Calculated properties

Calculations on ordered WS0.75Se1.25 [P3m1] (-2.4% biaxial strain in the (0001) plane) with PET-OMAD-S+D3(BJ) (machine-learned potential) yield a lowest optical-branch frequency at the BZ center (negative for an imaginary mode) of 21.08 cm⁻¹. With HISS, we obtain for NaYIn2Br6 [R3] a calculated band gap of 4.6 eV. With SG4, we obtain for Rh3In [Pm-3m] a lowest optical-branch frequency at the BZ center (negative for an imaginary mode) of 128.5 cm⁻¹. Calculations on YLaPdCu [F-43m] with DFT (PBEsol) yield an elastic stiffness c44 of 20.94 GPa, a direction-averaged Drude plasma frequency of 4.691 eV, a mean ρ0 × λ over crystal directions of 11.32 10⁻¹⁶ Ω m², a Voigt-Reuss-Hill Poisson ratio ν_VRH of 0.369, a polycrystalline longitudinal sound velocity of 3.789 km s⁻¹ and an isotropic aggregate VS of 1.724 km s⁻¹. Calculations on CdHg2Te2Se [Cmc21] with HSE06 hybrid DFT yield a calculated band gap of 0.5 eV. Calculations on Li2B [R-3m] with r2SCAN meta-GGA yield an e-ph resistivity at 300 K (I ∥ ab) of 9.237 μΩ cm, a phonon-limited electrical resistivity ρc at 300 K of 40.85 μΩ cm, an EPC constant λ of 0.371 and an electronic mean free path ℓ at 300 K of 12.21 nm. With DFT (PBEsol), we obtain for zinc-blende CdS an atomic volume of 25 Å³/atom. When it is measured, the volume is 24.81 Å³/atom (diffraction). Calculations on MgCdZn4Se2Te4 [C222] with r2SCAN meta-GGA yield a largest Zn–ligand distance in the first coordination shell of 2.635 Å. Calculations on AuCd-type NbPt with PET-OMAD-S (machine-learned potential) yield an atomic volume of 16 Å³/atom. Calculations on Ga2AlN2P [Imm2] (+2.4% biaxial strain in the (001) plane) with PET-MAD-S 1.6 (machine-learned potential) yield an atomic volume of 14 Å³/atom. Calculations on Ti2WNi [Fm-3m] (+0.5% uniaxial strain along [001]) with r2SCAN meta-GGA (remark: without LO-TO splitting) yield a maximum zone-center phonon frequency (no LO-TO splitting) of 281 cm⁻¹. Calculations on ZnSc2O4 [Fd-3m] with revM06 yield a calculated lowest direct band-gap energy E_dir of 6.926 eV. Calculations on InGaNBi [Pmn21] with r2SCAN meta-GGA yield a lowest optical-branch frequency at the BZ center (negative for an imaginary mode) of 36.02 cm⁻¹. With BEEF-vdW, we obtain for NiAs-type IrSn an atomic volume of 20 Å³/atom. Measurements on it find a volume of 19.05 Å³/atom (diffraction). Calculations on ordered Mo0.5W0.5Si2 [Cmmm] (on the lattice of MoWGe4) with PET-MAD-S 1.6 (machine-learned potential) (remark: without LO-TO splitting) yield a maximum zone-center phonon frequency (no LO-TO splitting) of 349 cm⁻¹. Calculations on BaZnGe [P63/mmc] with BEEF-vdW yield an atomic volume of 29 Å³/atom. When it is measured, the volume is 27.68 Å³/atom (diffraction).